First-principles data

PBEsol predicts that WMo2N3 in P-6m2, hexagonal (biaxial ε∥ = -1%, (11-20) plane) has a calculated band gap of 0.00 eV.

LAK predicts that FeCo2NiB2 in Cm, monoclinic (remark: doubtful) has a volume of 9.2 Å³/atom.

PBEsol gives VNbSe4 in Cmmm a density of states within about 0.2 eV of the Fermi level of 0.725 states/eV per atom, a spin polarisation near the Fermi level of 16.69 % and a largest spin moment on one atom of 0.469 μB.

HSE06 gives Y2ZrO5 in C2/c, monoclinic (biaxial ε∥ = +2.25%, (001) plane) a calculated smallest direct gap of 5.958 eV.

revPBE predicts that rock salt SiC (remark: doubtful: it includes the strain energy of another functional's geometry) has a formation energy of 0.49 eV/atom. In the lab, SiC (phase not stated) shows a formation enthalpy of -65.3 kJ/mol (298 K, marked uncertain).

LDA gives a 2D slab of MoPtS4 a work function of 5.67 eV.

r2SCAN+rVV10 predicts that ordered W0.75Mo0.25S2 in P-6m2, hexagonal has a calculated band gap of 0.95 eV. Measurements on W0.75Mo0.25S2 (alloy, P63/mmc) find an optical gap of 1.9 eV (1 layer, reflectance contrast at room temperature).

rVV10 gives ordered W0.25Mo0.75Te2 in P-6m2, hexagonal a volume of 26.6 Å³/atom.

rSCAN gives a 2D slab of GeS (ε_biax = +3% in plane) (remark: doubtful: it relaxed to a cell whose proportions differ from the given one's by over 8%) an ionization potential of 5.44 eV.

LDA predicts that CuBiSCl2 in Cmcm, orthorhombic (+1% axial strain in the [100] direction) has a volume of 20.4 Å³/atom. When unstrained CuBiSCl2 (Cmcm) is measured, the volume is 21.81 Å³/atom (diffraction).

PBE+D4 gives BaAg2Se2 in I4/mmm, tetragonal (biaxial ε∥ = +2%, (001) plane) (remark: without LO-TO splitting) a highest zone-center phonon of 162 cm-1.

MACE-MPA-0+D3(BJ) (machine-learned potential) predicts that anatase HfO2 has a volume of 14.1 Å³/atom. When HfO2 (P21/c) is measured, the volume is 11.53 Å³/atom (diffraction).

r2SCAN predicts that ScMn2AlAs in I4mm, tetragonal has a density of states within about 0.2 eV of the Fermi level of 0.543 states/eV per atom, a spin polarisation near the Fermi level of -24.81 % and a largest spin moment on one atom of 2.642 μB.

r2SCAN+SOC gives ordered Sn0.5Ge0.5 in P6_3mc, hexagonal (remark: doubtful: it includes the strain energy of another functional's geometry) an energy relative to the Imm2 structure of -24.68 meV/atom.

GW (G0W0@PBE) predicts that ScAlN2 in P4/mmm has a calculated smallest direct gap of 1.837 eV.

PBE gives ordered W0.125Mo0.875N in P3m1, trigonal a lattice constant a of 5.744 Å, a lattice constant c of 5.667 Å, a density of 9.922 g/cm³, a mean distance to the nearest neighbour of 2.148 Å, a shortest distance from N to its first shell of neighbours of 2.125 Å and a longest distance from N to its first shell of neighbours of 2.223 Å.

PBE predicts that NaFeF3 in Cmcm, orthorhombic (biaxial ε∥ = +1.5%, (010) plane) has a longest distance from Na to its first shell of neighbours of 2.625 Å.

SevenNet-0 (machine-learned potential) gives fluorite CeO2 (remark: without LO-TO splitting) a highest zone-center phonon of 410 cm-1. In experiments on it, the highest zone-centre phonon is 464 cm⁻¹ (cubic fluorite, ceramic, 300 K, Raman scattering).

PBEsol predicts that ordered In0.5Ga0.5Se0.5Te0.5 in Fmmm, orthorhombic (-0.75% axial strain in the [010] direction) has a lattice constant a of 6.521 Å, a lattice constant b of 11.25 Å, a lattice constant c of 11.62 Å, a density of 6.090 g/cm³, a mean distance to the nearest neighbour of 2.701 Å and a shortest distance from Ga to its first shell of neighbours of 2.450 Å.

PBE predicts that CuPt-ordered GaP0.5As0.5 in R3m, rhombohedral (biaxial ε∥ = +0.75%, (0001) plane) has an electron effective mass of 0.05 m_e.

PBE gives ordered W0.8Mo0.2N in Cm, monoclinic (pressure: 8 GPa) a density of states within about 0.2 eV of the Fermi level of 0.528 states/eV per atom.

r2SCAN predicts that cubic BaSnO3 in Pm-3m has a volume of 14.1 Å³/atom. As measured, it has a volume of 13.87 Å³/atom (diffraction).

r2SCAN predicts that NbW2PdSi5 in Cm has a mean distance from the Pd site to its 10 nearest neighbours of 2.792 Å.

PBEsol gives ordered CsTlBr1.5Cl1.5 in Fmm2, orthorhombic a calculated smallest direct gap of 1.091 eV.